{"formula": "Sc3RhGa2AlSn2", "sg": "Amm2, no. 38", "xc": "DFT (r2SCAN)", "wavelength of the reflectance dip [nm]": 570, "reflectance R(λ_dip) [%]": 46}
{"formula": "ErNiC2", "sg": "Amm2, no. 38", "xc": "DFT (r2SCAN)", "elastic constant C44 [GPa]": 146, "elastic constant C55 [GPa]": 96.7, "elastic constant C66 [GPa]": 89.0}
{"formula": "Au6Ge2Sb", "sg": "C2/m", "xc": "DFT (r2SCAN)", "remark": "metallic, and in good metals electrons carry most of the heat", "ratio of bulk modulus to shear modulus": 5.67, "P-wave velocity VP [km s⁻¹]": 3.08, "transverse sound velocity [km s⁻¹]": 1.16, "mean acoustic wave velocity [km s⁻¹]": 1.32, "Debye temperature TD [K]": 145, "lower limit of lattice thermal conductivity [W m⁻¹ K⁻¹]": 0.41}
{"formula": "Li2Tl2USe4", "sg": "C2/m, no. 12", "xc": "r2SCAN+rVV10", "depth of the other spin channel's band edge below the valence band maximum [eV]": 0.84, "opposite-spin conduction band edge above the CBM [eV]": 0.83}
{"formula": "Zr4Ir3", "sg": "R-3m", "xc": "DFT (r2SCAN)", "product of resistivity and electron mean free path along the least favourable axis [×10⁻¹⁶ Ω m²]": 14.9}
{"formula": "Li4MnF7", "sg": "P-1, no. 2", "xc": "r2SCAN+U", "hole mass mh at 2° off the b-axis [m_0]": 2.7, "m* of holes at 24° from the normal to (001) [m_0]": 32}
{"formula": "PdHfF6", "sg": "R-3, no. 148", "xc": "DFT (r2SCAN)", "volume per atom [A^3/atom]": 15.2}
{"formula": "YPd2Al9", "sg": "I41/amd", "xc": "DFT (r2SCAN)", "average Bader volume of Y [Å^3]": 17.4, "average Bader volume of Pd [Å^3]": 29.1, "average Bader volume of Al [Å^3]": 13.9}
{"formula": "Bi3B6O14", "sg": "P1", "xc": "DFT (r2SCAN)", "electron occupation of the 2p subshell per oxygen atom": 4.9, "DOS-weighted average of E − E_VBM over occupied O 2p states [eV]": -3.48}
{"formula": "KBiO2", "sg": "C2/c", "xc": "DFT (r2SCAN)", "elastic constant C11 [GPa]": 63.3, "elastic constant C12 [GPa]": 15.5, "elastic constant C13 [GPa]": 35.1, "elastic constant C22 [GPa]": 31.9, "elastic constant C23 [GPa]": 20.8, "elastic constant C33 [GPa]": 102}
{"formula": "CsTl2AsO4", "sg": "Imm2, no. 44", "xc": "DFT (r2SCAN)", "heat of formation [eV per atom]": -1.38}
{"formula": "Mn", "sg": "P4_132, no. 213", "xc": "DFT (r2SCAN)", "bulk modulus B [GPa]": 69, "experiment": "Mn (I-43m): bulk modulus 131 GPa (powder, X-ray diffraction in a diamond anvil cell to 42 GPa)"}
{"formula": "TlLaP2S6", "sg": "P2_1/c, no. 14", "xc": "r2SCAN+rVV10", "electron density-of-states effective mass [m_0]": 4.1, "effective DOS Nc (T = 300 K) [cm^-3]": 2.1e+20, "energy separation between the two lowest conduction bands [eV]": 0.00, "hole effective mass [m_0]": 2.5, "valence-band density-of-states effective mass [m_0]": 4.1, "NV (300 K) [cm^-3]": 2e+20}
{"formula": "Nb6PtIn", "sg": "Pm-3, no. 200", "xc": "DFT (r2SCAN)", "remark": "metallic, and in good metals electrons carry most of the heat", "ratio of bulk modulus to shear modulus": 2.60, "P-wave velocity VP [km s⁻¹]": 5.31, "transverse sound velocity [km s⁻¹]": 2.68, "mean acoustic wave velocity [km s⁻¹]": 3.00, "Debye temperature TD [K]": 342, "lower limit of lattice thermal conductivity [W m⁻¹ K⁻¹]": 0.87}
{"formula": "Y2BiH3", "sg": "C2/m, no. 12", "xc": "DFT (r2SCAN)", "electron band mass [m_0]": 0.49}
{"formula": "LiMgIrH6", "sg": "P-43m", "xc": "DFT (r2SCAN)", "energy spacing of the two uppermost valence bands [eV]": 0.00}